First-principles data

When Ti3Nb2C2N3 (space group Imm2) (-2.25% biaxial strain in the (001) plane) is calculated with r2SCAN, the length of lattice vector a is 3.002 Å, the unit-cell edge length b is 4.243 Å, the lattice parameter c is 15.69 Å, the calculated density is 6.572 g/cm³, the mean NN distance is 2.119 Å and the minimum first-shell coordination distance d_min of C is 2.105 Å.
We ran PBEsol on CaMoO3 (space group Cmcm) (-1.5% biaxial strain in the (001) plane) and found that its length of lattice vector a is 2.869 Å, its unit-cell edge length b is 10.09 Å, its lattice parameter c is 7.468 Å, its calculated density is 5.656 g/cm³, its mean NN distance is 2.070 Å and its minimum first-shell coordination distance d_min of Ca is 2.350 Å. Experiment gives unstrained CaMoO3 (perovskite type, Pnma) a density of 5.171 g/cm³ (X-ray cell volume).
When MAX-phase Ti2CGe (-2.25% uniaxial strain along [0001]) is calculated with PBEsol, the length of lattice vector a is 3.074 Å, the lattice parameter c is 12.60 Å, the calculated density is 5.810 g/cm³, the mean NN distance is 2.251 Å, the minimum first-shell coordination distance d_min of Ti is 2.106 Å and the d_max from Ti to its first coordination shell is 2.106 Å. When unstrained Ti2CGe (MAX phase, P63/mmc) is measured, a = 3.07, c = 12.93 Å. When unstrained Ti2CGe (P63/mmc) is measured, the density is 5.68 g/cm³ (theoretical density from lattice parameters).
We ran PBE+D3(BJ) on Se1 Sn1 Te1 (space group P3m1, #156) (+1% biaxial strain in the (0001) plane) and found that its length of lattice vector a is 4.161 Å, its lattice parameter c is 5.423 Å, its calculated density is 6.643 g/cm³, its mean NN distance is 2.904 Å, its minimum first-shell coordination distance d_min of Te is 2.978 Å and its d_max from Te to its first coordination shell is 3.190 Å.
We ran PBE on the titanium chromium nitride Ti4CrN5 (space group R-3m, #166) (at 3 GPa) and found that its length of lattice vector a is 2.993 Å, its lattice parameter c is 36.05 Å, its calculated density is 5.583 g/cm³, its mean NN distance is 2.099 Å, its minimum first-shell coordination distance d_min of Ti is 2.110 Å and its d_max from Ti to its first coordination shell is 2.122 Å.
We ran r2SCAN on the zirconium aluminum carbide Zr3Al3C5 (space group P63/mmc, #194) (at 6 GPa) and found that its length of lattice vector a is 3.320 Å, its lattice parameter c is 27.34 Å, its calculated density is 5.278 g/cm³, its mean NN distance is 2.124 Å, its minimum first-shell coordination distance d_min of Zr is 2.287 Å and its d_max from Zr to its first coordination shell is 2.469 Å. In experiments on Zr3Al3C5 (P63/mmc) at ambient pressure, a = 3.347, c = 27.642 Å (powder, X-ray diffraction) and the density is 5.02 g/cm³ (ceramic).
When the scandium gallium aluminum nitride ScGaAl2N4 (space group Pm, #6) (+0.75% uniaxial strain along [010]) is calculated with PBEsol, the length of lattice vector a is 5.089 Å, the unit-cell edge length b is 3.246 Å, the lattice parameter c is 5.619 Å, the calculated density is 4.020 g/cm³, the mean NN distance is 1.917 Å and the minimum first-shell coordination distance d_min of Sc is 2.024 Å.
We ran PBE+D3(BJ) on W2MoReS8 (space group Pmm2) (-0.75% biaxial strain in the (010) plane) and found that its length of lattice vector a is 3.123 Å, its unit-cell edge length b is 12.11 Å, its lattice parameter c is 5.415 Å, its calculated density is 7.353 g/cm³, its mean NN distance is 2.394 Å and its minimum first-shell coordination distance d_min of S is 2.375 Å.